Calculated properties

orthorhombic Zn2LiNa3S4 in Imm2, no. 44, +0.8% strain applied along the [100] axis by LAK -> calculated energy band gap 2.45 eV
W3MoS2Se6, two-dimensional crystal, +3% in-plane biaxial strain by revPBE -> calculated energy band gap 1.13 eV
rhombohedral Cd2PI in R3m, no. 160 by PBE0@PBE -> calculated energy band gap 1.49 eV
orthorhombic aluminium tantalate (AlTaO4) in Pbcn, no. 60, (100) plane strained biaxially by -1% by HSE06@PBE (remark: doubtful: the k-points may have missed a band edge, or a crossing of bands) -> calculated energy band gap 5.26 eV
enargite Cu3AsS4, (001) plane strained biaxially by -0.8% by DFT (PBE) -> calculated energy band gap 0.00 eV [lab value: unstrained Cu3AsS4 (enargite, Pmn21): band gap 1.3 eV]
alpha-lead monoxide in P4/nmm, no. 129 by HSEsol -> calculated energy band gap 1.94 eV [lab value: band gap 1.92 eV (α-PbO litharge, tetragonal)]
Ge7Si3 in R3m, -1.5% biaxial strain in the (0001) plane by hybrid DFT (HSE06) -> calculated energy band gap 0.90 eV
monoclinic GeSiN2O in P21, no. 4, (001) plane strained biaxially by +2.4% by DFT (PBEsol) -> calculated energy band gap 3.44 eV
rhombohedral cadmium(II) chloride (CdCl2) in R-3m, no. 166, -2% strain applied along the [11-20] axis by HSE06@PBE -> calculated energy band gap 4.75 eV [lab value: unstrained CdCl2 (R-3m): band gap 6.4 eV (single crystal, near-normal-incidence reflectance)]
rhombohedral AlGa2InO6 in R3, no. 146, +1% [1-100] uniaxial strain, lateral dimensions fixed by DFT-LDA -> calculated energy band gap 2.53 eV
trigonal Al2GaN3 in P3m1, no. 156 by GW (G0W0 from PBE) -> calculated energy band gap 4.23 eV [lab value: Al2GaN3 (alloy, P63mc): band gap 4.87 eV (film, optical transmittance and reflectance)]
Ba4GaTaO8 in C2/m, +3.6% uniaxial strain along [100], other dimensions held by DFT (PBE) -> calculated energy band gap 3.18 eV